DFT results

Task: estimate the PBE result for Zn4TeS3 in P-43m.
Answer: Γ-point frequency of the computational cell's topmost phonon branch 275.4 cm⁻¹ and excess enthalpy over a mechanical mixture of F-43m ZnTe and F-43m ZnS 51.22 meV/atom

Task: estimate the PBE result for an I dopant on a Se site (I_Se) in permingeatite (Cu3SbSe4) (1 of 16 replaced).
Answer: unit-cell parameter a 5.747 Å, unit-cell parameter c 11.57 Å, average of the 4 shortest interatomic distances from the doping site 2.810 Å and atomic volume change ΔΩ/Ω0 1.970 %

Task: estimate the PET-MAD-S 1.6 (machine-learned potential) result for Ta2Nb2AsP3 in Pmm2.
Answer: compression modulus 169 GPa

Task: estimate the PBEsol result for Mg2SnZnO4 in Cmmm, #65 (remark: doubtful: the cell and its end members may not have kept one structure).
Answer: excess enthalpy over a mechanical mixture of Cmmm Mg3ZnO4 and Cmmm Sn3ZnO4 150.5 meV/atom

Q: What does PBE give for IrCoSi2 in Pmc21?
A: The enthalpy of formation is -0.62 eV/atom.

Q: What does PBE give for the (110) facet of ordered Cs0.5Na0.5Au in P4/mmm, #123 (8.3 Å thick)?
A: The average nearest-neighbour interatomic distance is 3.165 Å, the film thickness measured between the outermost atomic centers is 6.359 Å and the closest atom–atom distance is 2.944 Å.

Q: What does LDA give for ZrO2 in P42/nmc, #137?
A: The average volume per atom is 10.7 Å³ per atom.
Measurements on ZrO2 (P42/nmc) find a volume of 11.16 Å³/atom (diffraction).

Task: estimate the rVV10 result for the neutral Fe self-interstitial (Fe_i) in tetragonal FeTe in P4/nmm, #129 (Te-rich case, periodic cell with 32 atoms).
Answer: defect formation energy 0.48 eV

Q: What does WC give for HfVO4 in Pc, #7?
A: The magnetic moment per atom is 0.17 μB per atom.

Task: estimate the PBEsol result for the (100) surface of AgInSe2 in P4/nmm (5.9 Å film).
Answer: work function Φ 4.80 eV

Task: estimate the PBEsol result for CdZn4Se5 in R3m.
Answer: unit-cell parameter a 4.041 Å and unit-cell parameter c 49.84 Å

Task: estimate the HSE06@PBE result for the (0001) facet of alpha-quartz SiO2 (11.0 Å thick).
Answer: electron affinity (EA) 4.22 eV
Experimentally, SiO2 (phase not stated) has an electron affinity of 0.9 eV.

Q: What does PBEsol0 give for BaSrHfTiO6 in Pmm2, #25 (remark: doubtful: it includes the strain energy of another functional's geometry)?
A: The excess enthalpy over a mechanical mixture of Cm BaSrTi2O6 and Cm BaSrHf2O6 is 4.395 meV/atom.

Q: What does PBE give for Ta4NbVC2N4 in P3m1, #156?
A: The enthalpy of formation is -0.83 eV/atom.

Task: estimate the PBE result for Y2PN in P4/mmm, #123.
Answer: Voigt–Reuss–Hill shear modulus 77.83 GPa, E_Hill 187.4 GPa, excess enthalpy over a mechanical mixture of Fm-3m YN and Fm-3m YP 326.9 meV/atom, Poisson's ratio from the Hill-averaged bulk and shear moduli 0.204, longitudinal wave velocity of the polycrystalline aggregate 6.551 km/s and polycrystalline shear wave velocity 3.996 km/s

Q: What does r2SCAN give for a neutral Lu monovacancy (V_Lu) in fluorite-type LuH2 (cell size N_atoms = 24)?
A: The DOS within ~0.4 eV of EF is 0.188 states/eV per atom.

Q: What does LDA give for a neutral N monovacancy (V_N) (next to 2 Al and 4 Sc) in ordered Sc0.8Al0.2N in C2/m, #12 (30-atom supercell, referenced to the pure elements) (remark: doubtful: it includes the strain energy of another functional's geometry)?
A: The defect formation energy is 3.72 eV.

Task: estimate the PBEsol result for the (010) facet of HfNb2TiC4 in C2/m, #12 (4.7 Å thick).
Answer: average nearest-neighbour interatomic distance 2.146 Å, film thickness measured between the outermost atomic centers 3.162 Å and closest atom–atom distance 2.090 Å

Task: estimate the PBEsol result for a Se dopant on an As site (Se_As) in Ga2AlP2As in P3m1, #156 (1 of 4 replaced).
Answer: energy of substitution 0.24 eV

Q: What does PBE give for the (001) facet of ordered Mg0.8Zn0.2O in Immm, #71 (22.1 Å thick) (remark: doubtful: it includes the strain energy of another functional's geometry)?
A: The specific surface energy is 2.14 J m-2.

Q: What does PBE give for the (001) facet of MnP-type WP (6.3 Å thick)?
A: The DOS within ~0.2 eV of EF is 0.831 states/eV per atom.

Task: estimate the WC result for Cd substituting for Ga (site 3 of 5) in Ga5AlAs4Sb2 in P1 (1 in 10) (remark: doubtful: it includes the strain energy of another functional's geometry).
Answer: energy of substitution 0.91 eV

Q: What does RPBE give for the (110) surface of Li3In in Fm-3m (4.7 Å film)?
A: The work function Φ is 3.01 eV.

Q: What does r2SCAN give for the (0001) facet of quartz-type GeO2 (11.2 Å thick)?
A: The E_vac − E_VBM is 8.67 eV.